We ran r2SCAN meta-GGA on AlCu4La (#65) and found that its bulk modulus is 103 GPa.
When SrRh4Sb2 (P42/mnm) is calculated with r²SCAN+rVV10, the bulk modulus is 146 GPa.
When AsPt3Sr (#99) is calculated with r2SCAN meta-GGA, the bulk modulus is 131 GPa.
We ran r²SCAN+rVV10 on As3RbSn3 (#62) and found that its bulk modulus is 24 GPa.
We ran r2SCAN meta-GGA on PrGeO (R-3m) and found that its bulk modulus is 97 GPa.
When PdZnZr6 (#200) is calculated with DFT (PBEsol), the bulk modulus is 114 GPa.
When wolframite-type MnO4W is calculated with r²SCAN+rVV10, the bulk modulus is 145 GPa. In experiments on it, the bulk modulus is 131 GPa (single crystal, high-pressure single-crystal diffraction of Macavei and Schulz).
We ran r2SCAN meta-GGA on Mn4RuGe (Cmmm) and found that its bulk modulus is 113 GPa.
We ran r2SCAN meta-GGA on Cu2FeGeSe4 (I-42m) and found that its bulk modulus is 68 GPa.
When CoLiO4Sb (#74) is calculated with r2SCAN meta-GGA, the bulk modulus is 109 GPa.
We ran r²SCAN+D4 on rhombohedral Sb2Se3 (R-3m) and found that its bulk modulus is 33 GPa. Measurements on Sb2Se3 (Pnma) find a bulk modulus of 30 GPa (powder, pressure-volume equation of state).
We ran r2SCAN meta-GGA on MoPZr (#189) and found that its bulk modulus is 206 GPa.
We ran r2SCAN meta-GGA on GaZrSe (P4/nmm) and found that its bulk modulus is 107 GPa.
When allochalcoselite (Cl5Cu6O8PbSe2) is calculated with r²SCAN+U, the bulk modulus is 33 GPa.
When N6Sc8Ti (#148) is calculated with r2SCAN meta-GGA, the bulk modulus is 133 GPa.
When SmAsTe (Pnma) is calculated with r²SCAN+rVV10, the bulk modulus is 71 GPa.
When Pb3Y (#221) is calculated with r²SCAN+rVV10, the bulk modulus is 58 GPa.
We ran r2SCAN meta-GGA on Ruddlesden-Popper Ba2O4Ru and found that its bulk modulus is 120 GPa.
When CaSrZn3 (#63) is calculated with r²SCAN+rVV10, the bulk modulus is 38 GPa.
We ran r2SCAN meta-GGA on Au2InY2 (#127) and found that its bulk modulus is 89 GPa.
We ran r²SCAN+U+rVV10 on triclinic NiO6V2 and found that its bulk modulus is 114 GPa.
We ran DFT (PBEsol) on Co3Pd4 (#12) and found that its bulk modulus is 210 GPa.
We ran r2SCAN meta-GGA on Gd2Se4Sr (#122) and found that its bulk modulus is 52 GPa.
When GePd8Te2 (#161) is calculated with r2SCAN meta-GGA, the bulk modulus is 143 GPa.